{"compound": "Zr5ZnSb3", "space_group": "P63/mcm", "method": "r²SCAN", "volume per atom [Å³/atom]": 21.0}
{"compound": "KNb3O8", "space_group": "Cmmm", "method": "r²SCAN", "volume per atom [Å³/atom]": 18.3, "observed": "KNb3O8 (Cmcm): volume 14.91 Å³/atom (diffraction)"}
{"compound": "Be2PCl", "space_group": "I-42d", "method": "r²SCAN", "volume per atom [Å³/atom]": 16.1}
{"compound": "Ca2BiScO6", "space_group": "P21/c", "method": "r²SCAN", "volume per atom [Å³/atom]": 12.8}
{"compound": "CaAl2Si2O7(OH)2·H2O", "space_group": "Pna21", "method": "r²SCAN", "volume per atom [Å³/atom]": 8.8, "observed": "volume 8.84 Å³/atom (110 K, diffraction)"}
{"compound": "HfIn", "space_group": "Cmcm", "method": "r²SCAN", "volume per atom [Å³/atom]": 21.9}
{"compound": "Ir10Au22Be15", "space_group": "P2/m", "method": "r²SCAN", "volume per atom [Å³/atom]": 13.9}
{"compound": "ZnO", "space_group": "Cmmm", "method": "r²SCAN", "volume per atom [Å³/atom]": 11.2, "observed": "ZnO (P63mc): volume 11.90 Å³/atom (293 K, diffraction)"}
{"compound": "Hf8Zr12O37S", "space_group": "P1", "method": "r2SCANh", "volume per atom [Å³/atom]": 12.0}
{"compound": "Al2GeO5", "space_group": "C2/c", "method": "HSE06", "volume per atom [Å³/atom]": 9.0}
{"compound": "HoPaO4", "space_group": "I41/amd", "method": "r²SCAN", "volume per atom [Å³/atom]": 12.7}
{"compound": "Rh3Pt2Ge", "space_group": "P3m1", "method": "r2SCAN+rVV10", "volume per atom [Å³/atom]": 14.2}
{"compound": "Li2Ba4(O2)5", "space_group": "P21/c", "method": "r²SCAN", "volume per atom [Å³/atom]": 14.8}
{"compound": "ThAl2Si2", "space_group": "P-3m1", "method": "r²SCAN", "volume per atom [Å³/atom]": 21.0}
{"compound": "Ca2CoMnSi2O10", "space_group": "P-1", "method": "r²SCAN", "volume per atom [Å³/atom]": 10.8}
{"compound": "CuBO2", "space_group": "Fddd", "method": "r²SCAN", "volume per atom [Å³/atom]": 14.8}
{"compound": "zinc-blende PbTe", "space_group": "F-43m", "method": "r2SCAN+rVV10", "volume per atom [Å³/atom]": 47.4, "observed": "PbTe (Fm-3m): volume 33.73 Å³/atom (diffraction)"}
{"compound": "AlIrTa2O8", "space_group": "Cmm2", "method": "HSE06", "volume per atom [Å³/atom]": 10.7}
{"compound": "Ti2Nb4Cd4Al2C3", "space_group": "P-3m1", "method": "r2SCAN+rVV10", "volume per atom [Å³/atom]": 15.7}
{"compound": "NbAs", "space_group": "Pmmn", "method": "r²SCAN", "volume per atom [Å³/atom]": 17.4, "observed": "NbAs (I41md): volume 17.39 Å³/atom (diffraction)"}
{"compound": "ReAl2Si", "space_group": "P42/mnm", "method": "r2SCAN+rVV10", "volume per atom [Å³/atom]": 17.6}
{"compound": "Nd2O3", "space_group": "P-3m1", "method": "r²SCAN", "volume per atom [Å³/atom]": 15.5, "observed": "Nd2O3 (P321): volume 15.35 Å³/atom (diffraction)"}
{"compound": "Li2Hf5B8", "space_group": "P-3m1", "method": "GGA-PBEsol", "volume per atom [Å³/atom]": 12.2}
{"compound": "MgCdAs4", "space_group": "P2221", "method": "r²SCAN", "volume per atom [Å³/atom]": 24.8}
{"compound": "LaAgTe2", "space_group": "R-3m", "method": "r2SCAN+rVV10", "volume per atom [Å³/atom]": 42.0}
{"compound": "KPa2ZrP4", "space_group": "R-3m", "method": "r²SCAN", "volume per atom [Å³/atom]": 23.7}
{"compound": "Ba2Sr3CaSi2O10", "space_group": "Pmc21", "method": "HSE06", "volume per atom [Å³/atom]": 14.6}
{"compound": "zircon-type ScVO4", "space_group": "I41/amd", "method": "r²SCAN", "volume per atom [Å³/atom]": 11.7, "observed": "volume 11.79 Å³/atom (296 K, diffraction)"}
{"compound": "BaFe4Sb12", "space_group": "Im-3", "method": "r²SCAN", "volume per atom [Å³/atom]": 23.3}
{"compound": "spinel MgRh2O4", "system": "spin polarisation off", "method": "r²SCAN", "volume per atom [Å³/atom]": 11.2, "observed": "MgRh2O4 (Fd-3m): volume 11.08 Å³/atom (diffraction)"}
{"compound": "Li3Ba5Ag2Te5F5", "space_group": "P-4m2", "method": "HSE06", "volume per atom [Å³/atom]": 25.0}
{"compound": "Sr2LaTaO6", "space_group": "Pc", "method": "r²SCAN", "volume per atom [Å³/atom]": 15.0}